formula  symmetry  system  method  remark  result  observed
Na<sub>2</sub>In<sub>2</sub>Se<sub>3</sub>Te  C2  -  LDA  doubtful: it includes the strain energy of another functional's geometry  formation energy -0.69 eV/atom  -
Zr<sub>2</sub>C  P-3m1  -  LAK  doubtful: it includes the strain energy of another functional's geometry  formation energy -0.68 eV/atom  -
CdMoN<sub>2</sub>  P6<sub>3</sub>mc  -  LDA  -  density of states within about 0.2 eV of the Fermi level 0.150 states/eV per atom  -
Hg<sub>4</sub>S<sub>3</sub>Te  Pmn2<sub>1</sub>  -  LDA  doubtful: it includes the strain energy of another functional's geometry  formation energy -0.23 eV/atom  -
TaNb<sub>2</sub>Au<sub>6</sub>In<sub>3</sub>  Cmmm  -  PBEsol  -  density of states within about 0.4 eV of the Fermi level 0.449 states/eV per atom  -
Ag<sub>2</sub>SnF<sub>6</sub>  P-31m  -  SG4  -  lowest optical phonon at the zone centre (negative if imaginary) 29.05 cm⁻¹  -
InGa2AlSb4  Amm2  -1% biaxial strain in the (100) plane  PBEsol  -  volume 29.8 Å³/atom  -
SrPb<sub>4</sub>Se<sub>2</sub>S<sub>3</sub>  Immm  -  HSE06  -  calculated band gap 1.43 eV  -
Ca<sub>5</sub>SeS<sub>3</sub>Te  Cm  -  PET-MAD-S 1.6 (machine-learned potential)  -  lowest optical phonon at the zone centre (negative if imaginary) 79.22 cm⁻¹  -
VFeCoSi  F-43m  on the lattice of VFeCoGa  r2SCAN  -  net magnetic moment 0.50 μB/atom  VFeCoSi (alloy, Fm-3m): saturation moment per atom = 0.525 μB (film, 10 K, saturation magnetisation)
RuPdInGa  Pmmm  -  PBEsol  -  lowest optical phonon at the zone centre (negative if imaginary) 87.78 cm⁻¹; electron-phonon coupling constant λ 0.437; electrons' mean free path at 300 K 9.735 nm  -
BaFeRhP<sub>2</sub>  I-4m2  +1% uniaxial strain along [001], other dimensions held  HSE06  -  lowest optical phonon at the zone centre (negative if imaginary) 83.78 cm⁻¹  -
Ru<sub>2</sub>AuAl<sub>3</sub>  P4/mmm  -  rSCAN  -  calculated band gap 0.00 eV  -
GaPSiSe  P3m1  -  PET-OMat-S+D3(BJ) (machine-learned potential)  -  shear modulus (Hill average) 29.20 GPa; Young's modulus (Hill average) 69.58 GPa; elastic constant C11 138.8 GPa; elastic constant C12 25.79 GPa; elastic constant C13 10.46 GPa; elastic constant C33 36.96 GPa  -
ZrPt5As  P4/mmm  -  OFR2  -  calculated band gap 0.00 eV  -
Na<sub>2</sub>CaGeCl<sub>6</sub>  R3  -2.25% biaxial strain in the (0001) plane  DD-PBE0  -  calculated band gap 6.21 eV  -
TiS2  Pa-3  -  PBEsol  -  volume 17.4 Å³/atom  TiS2 (C2/m): volume = 39.12 Å³/atom (diffraction)
GaSb  Fm-3m  -  r2SCAN  -  volume 23.7 Å³/atom  -
NaLiMgSe<sub>2</sub>  P3m1  -  ωB97X  -  calculated band gap 7.70 eV  -
B2 VFe  -  -  AM05  -  net magnetic moment 0.36 μB/atom  saturation moment per atom = 0.49 μB (CuZn type, 0 K, ordered state)
YZn<sub>3</sub>As<sub>3</sub>  P6<sub>3</sub>/mmc  on the lattice of YZn3P3  PBEsol  -  density of states within about 0.4 eV of the Fermi level 0.107 states/eV per atom  -
FrRb<sub>2</sub>Ag<sub>3</sub>As<sub>2</sub>  R-3m  -  PBEsol  without LO-TO splitting  highest zone-center phonon frequency 236 cm-1  -
MgTi<sub>2</sub>Rh<sub>3</sub>  P4/mmm  -  OFR2  -  density of states within about 0.2 eV of the Fermi level 0.740 states/eV per atom  -
SrPdAuSi<sub>2</sub>  I-4m2  +2.4% uniaxial strain along [110], other dimensions held  MACE-MPA-0 (machine-learned potential)  without LO-TO splitting  highest zone-center phonon frequency 297 cm-1  -